DFT results

CaHgI2 (R-3m), +3% biaxial strain in the (11-20) plane; r2SCAN meta-GGA; unit-cell parameter c: 30.94 angstrom; calculated density: 4.504 g/cm^3; mean nearest-neighbour distance: 3.420 angstrom; d_min(Ca–first shell): 3.142 angstrom; maximum first-shell bond length around calcium: 3.175 angstrom; strain along the (11-20) plane normal: -0.972 %
MgMnC2O6 (R-3), -0.5% biaxial strain in the (10-10) plane; HSE06 hybrid DFT; unit-cell parameter c: 15.33 angstrom; calculated density: 3.383 g/cm^3; mean nearest-neighbour distance: 1.452 angstrom; d_min(Mn–first shell): 2.201 angstrom; maximum first-shell bond length around manganese: 2.211 angstrom; strain along the (10-10) plane normal: 0.342 %
Ge2As2Te5 (P-3m1), -0.8% biaxial strain in the (10-10) plane; r2SCAN+rVV10; unit-cell parameter c: 16.72 angstrom; calculated density: 6.348 g/cm^3; mean nearest-neighbour distance: 2.877 angstrom; d_min(Ge–first shell): 2.916 angstrom; maximum first-shell bond length around germanium: 2.954 angstrom; strain along the (10-10) plane normal: 0.444 %; vs experiment: unstrained Ge2As2Te5 (trigonal, P-3m1): a = 4.084, c = 17.01 Å, density = 6.3 g/cm³ (X-ray density)
AgSnGaF6 (P3), -1.5% biaxial strain in the (0001) plane; r2SCAN meta-GGA (remark: doubtful: two programs disagree under PBEsol); unit-cell parameter c: 4.616 angstrom; mean nearest-neighbour distance: 2.010 angstrom; d_min(Ag–first shell): 2.507 angstrom; maximum first-shell bond length around silver: 2.537 angstrom
Ge2BiNbO6 (R3); r2SCAN+rVV10 (remark: doubtful: two programs disagree under rVV10); unit-cell parameter c: 18.78 angstrom
trigonal silver fulminate (AgNCO) (R-3); r2SCAN meta-GGA; unit-cell parameter c: 5.673 angstrom; calculated density: 3.762 g/cm^3; mean nearest-neighbour distance: 1.430 angstrom; vs experiment: a = 15.427, c = 5.726 Å (trigonal, single crystal, X-ray diffraction), density = 3.796 g/cm³ (trigonal, single crystal, X-ray density, X-ray diffraction)
KAuS (Cmcm); DFT (PBEsol) (remark: doubtful); unit-cell parameter c: 6.488 angstrom; vs experiment: a = 6.304, b = 7.85, c = 6.52 Å (diffraction, on the paper's own axes)
Sb4AlNAs4 (I-4), +1% uniaxial strain along [110]; r2SCAN meta-GGA; unit-cell parameter c: 7.253 angstrom; calculated density: 5.486 g/cm^3; mean nearest-neighbour distance: 2.350 angstrom; d_min(As–first shell): 2.452 angstrom; maximum first-shell bond length around arsenic: 2.685 angstrom; average transverse strain: -0.267 %
Sr4Te3 (R-3m), -1% uniaxial strain along [11-20]; r2SCAN meta-GGA; unit-cell parameter c: 46.14 angstrom; calculated density: 4.215 g/cm^3; mean nearest-neighbour distance: 3.326 angstrom; d_min(Te–first shell): 3.320 angstrom; maximum first-shell bond length around tellurium: 3.348 angstrom; average transverse strain: 0.260 %
ZnGa2SiAs4 (I-42m), +2% biaxial strain in the (100) plane; HSE06 hybrid DFT; unit-cell parameter c: 11.37 angstrom; calculated density: 4.848 g/cm^3; mean nearest-neighbour distance: 2.420 angstrom; d_min(Si–first shell): 2.385 angstrom; maximum first-shell bond length around silicon: 2.385 angstrom; strain along the (100) plane normal: -1.733 %
ordered CdS0.2Se0.4Te0.4 (R3m); DFT (PBEsol) (remark: doubtful); unit-cell parameter c: 50.47 angstrom
ZrMo2Se8 (P-3m1); r2SCAN+D3(BJ) (remark: doubtful); unit-cell parameter c: 6.318 angstrom
ilmenite cadmium metastannate, -2.4% biaxial strain in the (10-10) plane; r2SCAN meta-GGA; unit-cell parameter c: 14.66 angstrom; calculated density: 7.320 g/cm^3; mean nearest-neighbour distance: 2.069 angstrom; d_min(Cd–first shell): 2.191 angstrom; maximum first-shell bond length around cadmium: 2.492 angstrom; strain along the (10-10) plane normal: 2.244 %; vs experiment: unstrained CdSnO3 (ilmenite, R-3): a = 5.454, c = 14.968 Å; unstrained CdSnO3 (perovskite type, Pnma): density = 7.615 g/cm³ (X-ray cell volume)
stannite Cu2CdSnSe4 (I-42m), -2.4% biaxial strain in the (100) plane; r2SCAN meta-GGA; unit-cell parameter c: 11.20 angstrom; calculated density: 5.800 g/cm^3; mean nearest-neighbour distance: 2.458 angstrom; d_min(Se–first shell): 2.407 angstrom; maximum first-shell bond length around selenium: 2.650 angstrom; strain along the (100) plane normal: 3.145 %; vs experiment: unstrained Cu2CdSnSe4 (tetragonal, I-42m): c = 11.39 Å, density = 5.77 g/cm³ (calculated from lattice parameters, X-ray)
ZrMo2O8 (zirconium molybdate) (P-3m1); HSE06+D3 (remark: doubtful: two programs disagree under rVV10); unit-cell parameter c: 6.068 angstrom
ordered GaP0.6Sb0.4 (R3m), +1.6% uniaxial strain along [11-20]; DFT (PBEsol); unit-cell parameter c: 49.51 angstrom; calculated density: 4.840 g/cm^3; mean nearest-neighbour distance: 2.410 angstrom; d_min(Ga–first shell): 2.345 angstrom; maximum first-shell bond length around gallium: 2.642 angstrom; average transverse strain: -0.410 %
Cu2ZnSnS4 (CZTS) (I-42m), +3% uniaxial strain along [100]; r2SCAN meta-GGA; unit-cell parameter c: 10.74 angstrom; calculated density: 4.573 g/cm^3; mean nearest-neighbour distance: 2.325 angstrom; d_min(Zn–first shell): 2.355 angstrom; maximum first-shell bond length around zinc: 2.355 angstrom; average transverse strain: -1.143 %; vs experiment: unstrained Cu2ZnSnS4 (kesterite, I-42m): a = 5.427, c = 10.848 Å (powder, X-ray diffraction), density = 4.567 g/cm³ (powder, X-ray density, X-ray diffraction)
H3OI (R3m); HSE06+D3 (remark: doubtful: two programs disagree under rVV10); unit-cell parameter c: 10.53 angstrom
BaLi2Te2 (I4/mmm); HSE06 hybrid DFT (remark: doubtful: two programs disagree under PBEsol); unit-cell parameter c: 14.61 angstrom
ordered Mg0.5Hg0.5S (P-4m2), -2% uniaxial strain along [100]; r2SCAN meta-GGA; unit-cell parameter c: 5.800 angstrom; calculated density: 4.974 g/cm^3; mean nearest-neighbour distance: 2.473 angstrom; d_min(S–first shell): 2.441 angstrom; maximum first-shell bond length around sulfur: 2.566 angstrom; average transverse strain: 0.747 %
CuF3 (P6322), -1% biaxial strain in the (10-10) plane; r2SCAN meta-GGA; unit-cell parameter c: 4.409 angstrom; calculated density: 4.765 g/cm^3; mean nearest-neighbour distance: 1.873 angstrom; d_min(F–first shell): 1.871 angstrom; maximum first-shell bond length around fluorine: 1.882 angstrom; strain along the (10-10) plane normal: 0.959 %
TiNbZn2 (P4/mmm), -2% uniaxial strain along [100]; r2SCAN meta-GGA; unit-cell parameter c: 3.937 angstrom; calculated density: 7.331 g/cm^3; mean nearest-neighbour distance: 2.771 angstrom; d_min(Ti–first shell): 2.771 angstrom; maximum first-shell bond length around titanium: 2.808 angstrom; average transverse strain: 0.720 %
MAX-phase V2GaC, +3.6% uniaxial strain along [11-20]; r2SCAN meta-GGA; unit-cell parameter c: 12.63 angstrom; calculated density: 6.346 g/cm^3; mean nearest-neighbour distance: 2.172 angstrom; d_min(V–first shell): 2.001 angstrom; maximum first-shell bond length around vanadium: 2.034 angstrom; average transverse strain: -0.791 %; vs experiment: unstrained V2GaC (MAX phase, P63/mmc): a = 2.93, c = 12.84 Å; unstrained V2GaC (P63/mmc): density = 6.39 g/cm³ (theoretical density from lattice parameters)
NaCuHgSnSe4 (I-4), +2.4% biaxial strain in the (110) plane; r2SCAN meta-GGA; unit-cell parameter c: 13.03 angstrom; calculated density: 5.314 g/cm^3; mean nearest-neighbour distance: 2.548 angstrom; d_min(Hg–first shell): 2.725 angstrom; maximum first-shell bond length around mercury: 2.735 angstrom; strain along the (110) plane normal: -1.910 %
KB3S5 (P1), +2.4% uniaxial strain along [010]; HSE06 hybrid DFT (remark: doubtful: two programs disagree under PBEsol); unit-cell parameter c: 6.333 angstrom
AgRhO2 (P6_3/mmc); r2SCAN meta-GGA (remark: doubtful: two programs disagree under PBEsol); unit-cell parameter c: 12.45 angstrom
MnInCd (Pmmm); DFT (PBEsol) (remark: doubtful); unit-cell parameter c: 5.811 angstrom
NaAgF6 (R-3), +2% uniaxial strain along [1-100]; r2SCAN meta-GGA; unit-cell parameter c: 14.55 angstrom; calculated density: 3.640 g/cm^3; mean nearest-neighbour distance: 1.943 angstrom; d_min(F–first shell): 1.890 angstrom; maximum first-shell bond length around fluorine: 1.891 angstrom; average transverse strain: -0.629 %
rhombohedral lanthanum aluminate (R-3c), +1.6% biaxial strain in the (10-10) plane; r2SCAN meta-GGA; unit-cell parameter c: 13.31 angstrom; calculated density: 6.393 g/cm^3; mean nearest-neighbour distance: 2.032 angstrom; d_min(Al–first shell): 1.900 angstrom; maximum first-shell bond length around aluminum: 1.929 angstrom; strain along the (10-10) plane normal: -1.055 %; vs experiment: unstrained LaAlO3 (rhombohedral perovskite, R-3c): c = 13.12 Å, density = 6.51 g/cm³
Y2BiO2 (I4/mmm), -2.4% biaxial strain in the (100) plane; r2SCAN meta-GGA; unit-cell parameter c: 13.17 angstrom; calculated density: 7.075 g/cm^3; mean nearest-neighbour distance: 2.460 angstrom; d_min(Y–first shell): 2.198 angstrom; maximum first-shell bond length around yttrium: 2.239 angstrom; strain along the (100) plane normal: 2.198 %; vs experiment: unstrained Y2BiO2 (ThCr2Si2 type, I4/mmm): a = 3.873, c = 13.186 Å (polycrystal, reduced with Y, 75 mol% purity, powder XRD Rietveld)
CaCu2SiS4 (I-42m), +1.6% uniaxial strain along [100]; r2SCAN meta-GGA; unit-cell parameter c: 8.938 angstrom; calculated density: 3.433 g/cm^3; mean nearest-neighbour distance: 2.259 angstrom; d_min(Si–first shell): 2.127 angstrom; maximum first-shell bond length around silicon: 2.127 angstrom; average transverse strain: -0.831 %
InH3 (indium trihydride) (Immm); r2SCAN+D3(BJ) (remark: doubtful); unit-cell parameter c: 8.251 angstrom